First-principles data

DFT (PBE) gives Mg2GeSiN4 (Pc, No. 7) a CBM effective mass of 0.30 m_0.
DFT-LDA gives GeSb2S4 (R3m, No. 160) (+0.5% uniaxial strain along [0001]) (remark: doubtful: the gap is so narrow that the bands may be inverted) a CBM effective mass of 0.16 m_0.
MS2 predicts that ordered Ga0.5Al0.5P (P-4m2, No. 115) (on the lattice of InAlP2) has a CBM effective mass of 0.20 m_0.
DFT-LDA gives h-BN (P63/mmc) (+0.8% uniaxial strain along [11-20]) a CBM effective mass of 0.44 m_0.
optB88-vdW predicts that ordered In0.5Ga0.5Se (P3m1, No. 156) has a CBM effective mass of 0.10 m_0.
DFT (PBE) predicts that TiSO5 (Pnma, No. 62) (remark: doubtful) has a CBM effective mass of 1.11 m_0.
MS2 predicts that HfZr2SiO8 (C2/m, No. 12) (-1% uniaxial strain along [100]) (remark: doubtful) has a CBM effective mass of 0.70 m_0.
r2SCAN meta-GGA predicts that Mg3SiGe2N6 (P31c, No. 159) has a CBM effective mass of 0.21 m_0.
PW91 predicts that CsAgF2 (R-3m, No. 166) has a CBM effective mass of 0.47 m_0.
DFT-LDA predicts that In4AlGaSe3S3 (Cm, No. 8) (at 1.5 GPa) has a CBM effective mass of 0.28 m_0.
PBEsol+D3 predicts that zinc telluride (ZnTe) (+1.2% biaxial strain in the (001) plane) has a CBM effective mass of 0.07 m_0. Measurements on unstrained ZnTe (F-43m) find an electron mass of 0.13 m_e.
DFT (PBEsol) gives PbMg3S4 (R3m, No. 160) a CBM effective mass of 0.75 m_0.
r2SCAN meta-GGA predicts that ordered Ge0.75Si0.25O2 (C2/m, No. 12) (-2.4% uniaxial strain along [001], other dimensions held) has a CBM effective mass of 0.33 m_0.
PBE+D3 predicts that BaO6BrCl (Cc, No. 9) (remark: doubtful) has a CBM effective mass of 1.77 m_0.
SCAN predicts that Pb2AsVO6 (Amm2, No. 38) (remark: doubtful) has a CBM effective mass of 2.33 m_0.
PBE+D3(BJ) gives zirconium tetrachloride (ZrCl4) (P2/c, No. 13) (at 8 GPa) a CBM effective mass of 1.06 m_0.
GLLB-SC gives rubidium trisulfide (Rb2S3) (Cmc2_1, No. 36) (+1% biaxial strain in the (100) plane) a CBM effective mass of 0.75 m_0.
PBEsol+D3 predicts that arsenic triiodide (AsI3) (R-3, No. 148) has a CBM effective mass of 0.68 m_0.
DFT (PBEsol) gives ZrSi2O6 (C2) (on the lattice of GeSi2O6) a CBM effective mass of 0.61 m_0.
GFN1-xTB (tight binding) gives ordered Sn0.1Si0.4Ge0.5 (I-4, No. 82) (+0.8% uniaxial strain along [001]) (remark: doubtful) a CBM effective mass of 0.30 m_0.
GFN1-xTB (tight binding) predicts that titanium dioxide (TiO2) (Fd-3m, No. 227) (at 1.5 GPa) has a CBM effective mass of 1.70 m_0. Measurements on TiO2 (anatase, I41/amd) at ambient pressure find an electron mass of 1 m_e (smallest effective mass, slightly oxygen-deficient).
DFT (PBEsol) gives CdPbSeTe (P3m1, No. 156) (remark: doubtful) a CBM effective mass of 0.34 m_0.
DFT (PBEsol) predicts that Rb3Sb2Cl9 (P321, No. 150) has a CBM effective mass of 0.89 m_0.
DFT (PBEsol) predicts that YScAlN3 (P3m1, No. 156) (remark: doubtful: the gap is so narrow that the bands may be inverted) has a CBM effective mass of 0.27 m_0.
DFT (PBE) predicts that Cs2Pb2Cl3Br3 (P-4m2, No. 115) has a CBM effective mass of 0.26 m_0.
DFT (PBE) gives CdZn3S2Te2 (Cmm2, No. 35) (+1% uniaxial strain along [001]) a CBM effective mass of 0.09 m_0.
r2SCAN+rVV10 predicts that ordered Mo0.25W0.75S2 (Imm2, No. 44) (-1% biaxial strain in the (010) plane) (remark: doubtful) has a CBM effective mass of 0.56 m_0.
DFT (PBE) gives Li8HfO6 (R-3, No. 148) (remark: doubtful) a CBM effective mass of 1.59 m_0.
DFT (PBEsol) gives ordered Al0.5Ga1.5O3 (R3, No. 146) (-1.6% biaxial strain in the (10-10) plane) a CBM effective mass of 0.28 m_0.
PBE+D3(BJ) predicts that ordered Hf0.5Zr0.5Cl4 (P-1, No. 2) (-3.6% biaxial strain in the (100) plane) has a CBM effective mass of 3.99 m_0.
DFT-LDA gives anti-K2NiF4-type Sr4P2O (+4.5% biaxial strain in the (001) plane) a CBM effective mass of 0.31 m_0.
GLLB-SC predicts that CaAl2HfO6 (Imm2, No. 44) has a CBM effective mass of 1.29 m_0.